Computed values

- tetragonal Sr2ZrTiO6 (I4/m), -1.5% (110) biaxial strain: PBE (remark: doubtful: the result may have an error that comes from the set-up or the analysis) me* 0.76 m₀
- cubic Si4GeC3 (P-43m), +3% (001) biaxial strain: PBEsol calculated E_gap 0.00 eV
- 4H-zinc sulfide, (0001)-plane biaxial strain: +1.6%, cell clamped out of plane: PET-MAD-S 1.6 (machine-learned potential) ΔE vs. the undeformed cell 5.453 meV per atom, direction-averaged in-plane stress σip (positive for tension) 2.697 GPa
- HfSnSSe3, two-dimensional (2D) nanosheet, in-plane strain: +1.5%, biaxial: HSE06 calculated minimum direct band gap 1.143 eV
- orthorhombic PbZrO3 (lead zirconate) (Amm2), ε_[100] = -0.8%, uniaxial: PBE calculated minimum direct band gap 2.922 eV
- monoclinic Hf2SiN4 (Pm): B3LYP calculated E_gap 3.75 eV
- hexagonal HfMn6Sn6 (P6/mmm), ε_[0001] = -0.75%, uniaxial: PBEsol lattice constant a 5.322 Å, c lattice constant 8.747 Å, crystallographic density Dx 9.444 g/cm³, average nearest-neighbor distance 2.692 Å, distance from manganese to the closest atom in its first coordination shell 2.653 Å, distance from manganese to the furthest atom in its first coordination sphere 2.755 Å; vs observed: unstrained HfMn6Sn6 (P6/mmm): a = 5.449, c = 8.977 Å (300 K, neutron powder diffraction)
- trigonal Ag2LiCl2Br (P3m1), -1.5% (0001) biaxial strain: PET-MAD-S 1.6+D3(BJ) (machine-learned potential) ΔE vs. the undeformed cell 1.356 meV per atom, direction-averaged in-plane stress σip (positive for tension) -0.743 GPa
- orthorhombic MnHg2Ge2 (Fmmm): MACE-MPA-0 (machine-learned potential) (remark: not the ground state) lowest Γ-point phonon frequency excluding acoustic modes (imaginary reported as negative) 34.55 cm-1
- Sb2Se2Te, two-dimensional (2D) nanosheet: MACE-MPA-0 (machine-learned potential) (remark: without LO-TO splitting) highest-frequency Γ mode without LO–TO splitting 197 cm-1
- tetragonal CdSn3O4 (P4mm): PBE+D3(BJ) directionally averaged hole effective mass (harmonic mean) 0.871 m₀
- MoS2, sheet, +1.6% biaxial strain in its plane: GFN1-xTB (tight binding) (remark: without LO-TO splitting) highest-frequency Γ mode without LO–TO splitting 400 cm-1
- tetragonal MoTiCN (P4/mmm): LDA crystallographic density Dx 7.377 g/cm³, average nearest-neighbor distance 2.115 Å, lattice constant a 3.006 Å, c lattice constant 4.231 Å, mean Mo-site bond distance (CN = 6) 2.122 Å
- Ga3AlN3P (P3m1), +2.25% shear strain between [0001] and [1-100]: PBEsol DOS within ~0.2 eV of EF 0.061 states/eV per atom, ΔE vs. the undeformed cell 1.259 meV per atom, shearing stress 1.361 GPa
- orthorhombic CsAuSe (Cmcm), ε_[100] = +1.2%, uniaxial: r²SCAN+D3(BJ) calculated E_gap 2.09 eV
- triclinic SiGe (P1), P = 10 GPa: GFN1-xTB (tight binding) lowest Γ-point phonon frequency excluding acoustic modes (imaginary reported as negative) 63.49 cm-1
- monoclinic lithium zirconate, +0.5% (001) biaxial strain: rigid-ion Morse (force field) atomic volume 10.2 Å³/atom
- rhombohedral In2TeSe (R3m): PBE+D3(BJ) arithmetic mean of the Voigt and Reuss shear moduli 14.46 GPa, Hill-averaged Young's modulus 36.43 GPa, C11 56.96 GPa, C12 17.70 GPa, C13 12.94 GPa, C33 34.27 GPa
- Rb2AgInF6 (Fm-3m): r2SCAN (remark: doubtful) directionally averaged hole effective mass (harmonic mean) 2.145 m₀
- Na2TaNbO6 (Pmm2), at 6 GPa: PBEsol (remark: doubtful) directionally averaged hole effective mass (harmonic mean) 1.573 m₀
- SnSO4, sheet, -0.5% biaxial strain in its plane: PBEsol calculated minimum direct band gap 4.443 eV
- ErCo4Si (P-6m2): MACE-MPA-0 (machine-learned potential) incompressibility 159 GPa
- orthorhombic GeSiO4 (Cmmm), in the TiSiO4 lattice: revPBE lowest Γ-point phonon frequency excluding acoustic modes (imaginary reported as negative) 164.2 cm-1
- rhombohedral Al2SbP (R-3m): PBE resistivity–mean free path product in the basal plane 10.05 10⁻¹⁶ Ω m², (ρλ)_c 14.56 10⁻¹⁶ Ω m²
- Pb6SSe2Te3 (C2/m), +3.6% biaxial strain in the (001) plane, other dimensions held: LDA me* 0.12 m₀
- Zr2PtS3Se3, two-dimensional (2D) nanosheet: PBE average nearest-neighbor distance 2.526 Å, vertical distance between the top and bottom atoms 3.446 Å, lattice constant a 3.708 Å, b lattice parameter 18.45 Å, mean Zr-site bond distance (CN = 6) 2.645 Å
- hexagonal WHfO4 (P-6m2): PBE+D3(BJ) crystallographic density Dx 9.526 g/cm³, average nearest-neighbor distance 2.087 Å, lattice constant a 2.962 Å, c lattice constant 9.781 Å, mean Hf-site bond distance (CN = 6) 2.082 Å
- monoclinic MgCd2Zn3O6 (Cm), (100)-plane biaxial strain: +3.6%, cell clamped out of plane: LDA directionally averaged hole effective mass (harmonic mean) 0.288 m₀
- tetragonal RuNiGa2 (P4/mmm): PET-OMat-S (machine-learned potential) enthalpy of formation -0.34 eV atom⁻¹
- orthorhombic AlIn3Sb2Bi2 (Fmm2): MACE-MPA-0 (machine-learned potential) atomic volume 31.8 Å³/atom
- 4H-silicon carbide (P63mc), +0.5% (0001) biaxial strain: PBE directionally averaged hole effective mass (harmonic mean) 0.612 m₀, ΔE vs. the undeformed cell 0.916 meV per atom, direction-averaged in-plane stress σip (positive for tension) 2.844 GPa; vs observed: unstrained SiC (4H, P63mc): hole mass = 1 m_e (density-of-states)
- tetragonal MnFeCo6 (P4/mmm), P = 3 GPa: MACE-MPA-0 (machine-learned potential) atomic volume 11.0 Å³/atom